Simulation summary

PET-OMat-S (machine-learned potential) gives As2AuBa2Cu in P-6m2, no. 187 (at 2 GPa) a volume of 26.2 Å³ per atom. rigid-ion Morse (force field) predicts that O2Zr in Pnma, no. 62 has a volume of 22.1 Å³ per atom. As measured, O2Zr (P21/c) has a volume of 11.88 Å³/atom (diffraction). DFT-r2SCAN predicts that WZr8 in I4/mmm, no. 139 has a volume of 22.2 Å³ per atom. AM05 gives Cd2MgS4Zn in P-42m, no. 111 a volume of 22.9 Å³ per atom. DFT-PBEsol predicts that AlCo2Si2 in P-3m1, no. 164 (-3% biaxial strain in the (0001) plane) has a volume of 11.5 Å³ per atom. DFT-r2SCAN gives Cu2SnTe3 in Cmc21, no. 36 (+2% biaxial strain in the (001) plane) a volume of 29.6 Å³ per atom. DFT-PBEsol gives AgNb2O6 in P-1, no. 2 a volume of 13.1 Å³ per atom. MACE-MPA-0+D3(BJ) (machine-learned potential) predicts that I4KSb in C2/m, no. 12 (+1.5% biaxial strain in the (100) plane) has a volume of 43.8 Å³ per atom. DFT-PBEsol predicts that GaLiMn2O6 in R3, no. 146 (spins ferromagnetic) has a volume of 9.1 Å³ per atom. DFT-PBEsol gives Zn7HgSe7Te in P3m1 (-1% uniaxial strain along [0001]) a volume of 23.7 Å³ per atom. HISS gives Cu3Se2 in R32 a volume of 17.0 Å³ per atom. In the lab, Cu3Se2 (P-421m) shows a volume of 17.54 Å³/atom (diffraction). DFT-HSE06 predicts that Ga2In2La2O in I4/mmm, no. 139 has a volume of 24.6 Å³ per atom.